{"compound": "tetragonal Zn2SSe", "space_group": "No. 122", "method": "HSE06", "calculated band-gap energy [eV]": 2.9}
{"compound": "monoclinic Ca2PtRhSi2", "space_group": "No. 11", "system": "under biaxial strain of -1.5% in the (001) plane", "method": "AM05", "calculated band-gap energy [eV]": 0.0}
{"compound": "Mg4SSe2Te", "space_group": "C222", "system": "+0.8% uniaxial strain along [001]", "method": "r2SCAN", "calculated band-gap energy [eV]": 2.9}
{"compound": "tetragonal NbRu5Al4", "space_group": "No. 123", "system": "under 6 GPa", "method": "HSE06", "calculated band-gap energy [eV]": 0.0}
{"compound": "triclinic C10H4Cl5NO2S", "space_group": "No. 2", "system": "uniaxially strained by -3% along [001]", "method": "r²SCAN+D3(BJ)", "elastic strain energy [meV atom⁻¹]": 0.413, "uniaxial normal stress (compression negative) [GPa]": -0.296}
{"compound": "monoclinic GdNbO4", "system": "(001)-plane biaxial strain: +3%, cell clamped out of plane", "method": "r2SCAN", "maximum local spin moment [μ_B]": 6.950, "elastic strain energy [meV atom⁻¹]": 18.39, "mean in-plane stress (negative in compression) [GPa]": 7.114}
{"compound": "tetragonal Sr2HfNbSe6", "space_group": "No. 123", "method": "HSE06", "remark": "doubtful: the k-mesh, or the interpolation on it, may be too coarse", "DOS within ~0.2 eV of E_F [states/eV per atom]": 0.147}
{"compound": "monoclinic As2Se3", "space_group": "No. 12", "method": "HSE06+D3", "calculated min. direct gap [eV]": 1.141, "measured": "As2Se3 (phase not stated): smallest direct gap = 2.0 eV (single crystal, 300 K, optical absorption)"}
{"compound": "tetragonal Ag6GeSO8", "space_group": "No. 141", "system": "under biaxial strain of -0.5% in the (001) plane", "method": "MS-PBEl", "elastic strain energy [meV atom⁻¹]": 0.281, "mean in-plane stress (negative in compression) [GPa]": -0.395}
{"compound": "LiFeSe2", "space_group": "R-3m", "method": "r2SCAN", "Fermi velocity averaged over the Fermi surface [10⁵ m/s]": 2.334, "spin polarization near E_F [%]": -20.43}
{"compound": "C3H3BrN2S3", "space_group": "P21/m", "method": "r²SCAN+rVV10", "calculated band-gap energy [eV]": 1.6}
{"compound": "rhombohedral AuAg6", "space_group": "No. 166", "system": "under 10 GPa", "method": "PET-MAD-S 1.6 (machine-learned potential)", "atomic volume [Å3/atom]": 16}
{"compound": "rhombohedral Zn3Hg2SeTe4", "space_group": "No. 160", "method": "r2SCAN", "remark": "doubtful: the gap is so narrow that the bands may be inverted", "electron effective mass [m0]": 0.04}
{"compound": "LaSc3As4Se4", "space_group": "Pm", "system": "+2.25% biaxial strain in the (010) plane", "method": "r2SCAN", "elastic strain energy [meV atom⁻¹]": 7.952, "mean in-plane stress (negative in compression) [GPa]": 2.549}
{"compound": "BaBi2", "space_group": "C2/m", "method": "PBEsol", "shear modulus (VRH average) [GPa]": 12.71, "aggregate Young's modulus Y (VRH) [GPa]": 33.65, "ΔE relative to P21/m [meV atom⁻¹]": 66.19, "ν (Hill average)": 0.324, "v_L (polycrystal) [km s⁻¹]": 2.458, "S-wave velocity of the polycrystalline material [km s⁻¹]": 1.254}
{"compound": "rhombohedral Lu2Te3", "space_group": "No. 166", "method": "MACE-MPA-0+D3(BJ) (machine-learned potential)", "atomic volume [Å3/atom]": 34}
{"compound": "triclinic C3H6N8", "space_group": "No. 2", "system": "under biaxial strain of +1% in the (001) plane", "method": "r²SCAN+D3(BJ)", "cell parameter a [Å]": 6.194, "unit cell dimension b [Å]": 7.062, "c [Å]": 7.833, "mass density [g/cm³]": 1.780, "mean distance to the closest neighbouring atom [Å]": 1.165, "min. C–1NN distance [Å]": 1.306}
{"compound": "monoclinic TaW2Mo8", "space_group": "No. 12", "method": "HLE17", "DOS within ~0.4 eV of E_F [states/eV per atom]": 0.654}
{"compound": "orthorhombic ZnHg3Se2Te2", "space_group": "No. 35", "method": "PET-MAD-S 1.6+D3(BJ) (machine-learned potential)", "bulk modulus B_0 [GPa]": 47}
{"compound": "CsCl-type MnRh", "method": "PBEsol", "mass density [g/cm³]": 9.829, "mean distance to the closest neighbouring atom [Å]": 2.587, "cell parameter a [Å]": 2.988, "mean first-shell distance at the Mn site [Å]": 2.705, "measured": "a = 3.044 Å"}
{"compound": "monoclinic Mg2Pt2Si3", "space_group": "No. 12", "method": "r2SCAN", "DOS within ~0.2 eV of E_F [states/eV per atom]": 0.271}
{"compound": "trigonal CsInZnF6", "space_group": "No. 149", "method": "MGGAC", "remark": "doubtful", "hole eff. mass (directional harmonic avg.) [m0]": 6.501}
{"compound": "Ba2ScBiTi2O9", "space_group": "Cmmm", "method": "optB88-vdW", "electron effective mass [m0]": 0.62}
{"compound": "orthorhombic C2N2O3", "space_group": "No. 62", "method": "PBE0", "calculated min. direct gap [eV]": 5.098}
{"compound": "trigonal MoPb2S4Se2", "space_group": "No. 164", "method": "r²SCAN+rVV10", "atomic volume [Å3/atom]": 24}
{"compound": "orthorhombic CdPbMg2O4", "space_group": "No. 25", "method": "vdW-DF-cx", "atomic volume [Å3/atom]": 15}
{"compound": "orthorhombic Ag2CdSiSeTe3", "space_group": "No. 39", "system": "Cm configuration, 42% heteroatomic pairs", "method": "PET-OMAD-S (machine-learned potential)", "heat of formation [eV/atom]": -0.1}
{"compound": "cubic Ni3AuC", "space_group": "No. 221", "system": "at the lattice parameters of Ni3AuO", "method": "PBEsol", "DOS within ~0.2 eV of E_F [states/eV per atom]": 0.957, "spin polarization near E_F [%]": 2.65, "shear modulus (VRH average) [GPa]": 60.42, "aggregate Young's modulus Y (VRH) [GPa]": 165.7, "elastic constant C11 [GPa]": 342.3, "elastic constant C12 [GPa]": 150.5}
{"compound": "tetragonal TiAg", "space_group": "No. 123", "method": "HSE06", "elastic constant C44 [GPa]": 65.12}
{"compound": "cubic Sc2PdZn", "space_group": "No. 225", "method": "rev-vdW-DF2", "calculated band-gap energy [eV]": 0.0}
{"compound": "SnBrI", "space_group": "Pnma", "system": "on the lattice of SnClI", "method": "rVV10", "bulk modulus B_0 [GPa]": 29}
{"compound": "orthorhombic Y4P3Bi", "space_group": "No. 65", "method": "r2SCAN", "mass density [g/cm³]": 5.477, "mean distance to the closest neighbouring atom [Å]": 2.870, "cell parameter a [Å]": 8.298, "unit cell dimension b [Å]": 11.69, "c [Å]": 4.109, "mean bond length between the P site and its 6 nearest neighbours [Å]": 2.888}